Simulation summary

columbite MgNb2O6
functional: r2SCAN+rVV10
cohesive energy: 6.64 eV/atom

InTe in Fm-3m
functional: optB88-vdW
remark: the same as its TO mode, since it is a metal in this method
νLO(Γ): 80.4 cm⁻¹

Mn2Mo3O8 in P63mc
functional: LDA
volume per atom: 10.7 Å^3/atom
observed: volume = 11.48 Å³/atom (293 K, diffraction)

ZrIrSn in P-62c, #190
functional: SCAN
volume per atom: 18.9 Å^3/atom
observed: ZrIrSn (P-62m): volume = 18.88 Å³/atom (diffraction)

BaMnO3 in P63mc
functional: optB88-vdW
remark: without LO-TO splitting
highest-frequency Γ mode without LO–TO splitting: 650 cm⁻¹
observed: highest zone-centre phonon = 663 cm⁻¹ (polycrystal, 300 K, infrared reflectivity)

double perovskite Ba2EuSbO6
functional: PBE0
computed minimum direct energy gap: 4.56 eV

iridarsenite (IrAs2)
functional: HSE
unit-cell parameter a: 6.051 Å
unit-cell edge length b: 6.075 Å
c: 6.155 Å
β: 113.04 degrees
observed: a = 6.055, b = 6.072, c = 6.159 Å (powder, on the paper's own axes)

Cd4P2I3 in Pbca, #61
functional: PBE0
computed energy band gap: 2.97 eV

V4O7 in P-1, #2
functional: LDA
sound velocity, longitudinal: 8.41 km s⁻¹
vT: 4.45 km s⁻¹
Debye temperature θD: 702 K
observed: Debye temperature = 729 K

beta-LiAl
functional: RPBE
volume per atom: 16.5 Å^3/atom

Li2MoO4 in R-3, #148
functional: r²SCAN
computed energy band gap: 4.84 eV

LaIr3 in R-3m, #166
functional: HSE06+D3
volume per atom: 17.6 Å^3/atom

α-V2C
functional: vdW-DF2
ΔEf: -0.37 eV/atom
observed: V2C (phase not stated): formation enthalpy = -147.5 kJ/mol, or -0.5096 eV/atom (298 K)

O'3-NaNiO2 in C2/m
functional: revPBE
remark: in its own antiferromagnetic order
net spin moment: 0.00 μB per atom

WTe2 in Pmn21
functional: r2SCAN+rVV10, harmonic
remark: without LO-TO splitting
highest-frequency Γ mode without LO–TO splitting: 240 cm⁻¹

nantokite (CuCl)
functional: SCAN
remark: without LO-TO splitting
highest-frequency Γ mode without LO–TO splitting: 151 cm⁻¹
observed: highest zone-centre phonon = 173 cm⁻¹ (single crystal, 80 K, Raman)